Simulation summary

PET-OMat-S (machine-learned potential) predicts that the zinc nickel indium oxide ZnNiIn4O8 in #216 has a V/N of 13.2 Å³/atom.
PBE predicts that the (11-20) surface of CdPbSeTe in P3m1 (6.9 Å film) has a theoretical bandgap energy of 1.50 eV.
PBEsol+D3 predicts that SrHCl in P4/nmm has an average electron effective mass of 0.52 m_0.
r²SCAN+D3(BJ) gives AlBPN in #24 an E_mix (ref. AlBN2 and AlBP2, both P-4m2) of 222.6 meV/atom.
HSE06@PBE gives the (010) Al2GaPAs2 surface in #44 (18.0-Å-thick slab) an ionization potential of 5.67 eV.
PET-OMAD-S+D3(BJ) (machine-learned potential) gives Cd2P3I in #15 a V/N of 22.3 Å³/atom. When Cd2P3I (Cc) is measured, the volume is 23.74 Å³/atom (diffraction).
rev-vdW-DF2 gives the (001) rutile VO2 surface in #136 (5.7-Å-thick slab) (remark: doubtful: it includes the strain energy of another functional's geometry) a surface energy σ of 1.34 J m⁻².
r²SCAN+rVV10 gives a (100)-cut slab of hafnium titanium silicide HfTiSi2 (roughly 7 angstroms thick, using the ordered phase's crystallographic axes, outermost titanium atoms replaced by tantalum) a theoretical bandgap energy of 0.00 eV.
PBE0@PBE gives the (010) Zn2SSe surface in #26 (6.8-Å-thick slab) an ionization potential of 6.79 eV.
LDA predicts that the yttrium oxide Y2O3 in #60 (remark: doubtful: it includes the strain energy of another functional's geometry) has a formation energy per atom of -3.94 eV/atom. In experiments on Y2O3 (C), the formation enthalpy is -1905.3 kJ/mol (298 K).
PBEsol predicts that the (11-20) delafossite AlAuO2 surface in #166 (4.3-Å-thick slab) has a surface energy σ of 1.50 J m⁻².
PBEsol gives the (010) intermetallic Fe3Co2 surface in #69 (7.9-Å-thick slab) a magnetic moment per atom of 2.23 μB/atom.